* Ni$_{6}$GaSi [No. 123]: r²SCAN bulk modulus B$_{0}$ 220 GPa
* LiB$_{6}$N$_{4}$ [No. 164]: r²SCAN formation energy from the elements -0.93 eV/atom
* kotoite-type Co$_{3}$(BO$_{3}$)$_{2}$: r2SCAN+U volume per atom 9.5 A^3/atom [observed: volume = 9.49 Å³/atom (diffraction)]
* MnCu$_{4}$Sn [No. 216]: r²SCAN bulk modulus B$_{0}$ 127 GPa
* Ta$_{7}$Nb$_{12}$N$_{20}$ [No. 187]: r²SCAN bulk modulus B$_{0}$ 339 GPa
* Ba4Pd2SnO8 [Immm], (001) surface, slab: large: the study of adsorption in HSE06 (starting from r2SCAN's structures) adsorption energy E$_{ads}$ of CO calculated with the HSE06 hybrid functional -0.51 eV
* Be$_{4}$ZrN$_{4}$ [No. 15], carriers: holes: HSE06 smallest eigenvalue of the HSE06 hole effective mass tensor 0.50 m0, HSE06-calculated hole mass m$_{h}$ along the highest-mass direction 25.09 m0, assured hole DOS mass m$_{dh}$ calculated with the HSE06 hybrid functional 2.03 m0, hole Fermi surface complexity factor (HSE06) 2.1, assured hole complexity factor calculated with the HSE06 hybrid functional 2.1, smallest HSE06 direct gap between the top two valence bands near the band edge 0.23 eV
* Rb$_{7}$Sc$_{6}$O$_{12}$ [No. 189], (0001) slab: r2SCAN+rVV10 vacuum work function 2.78 eV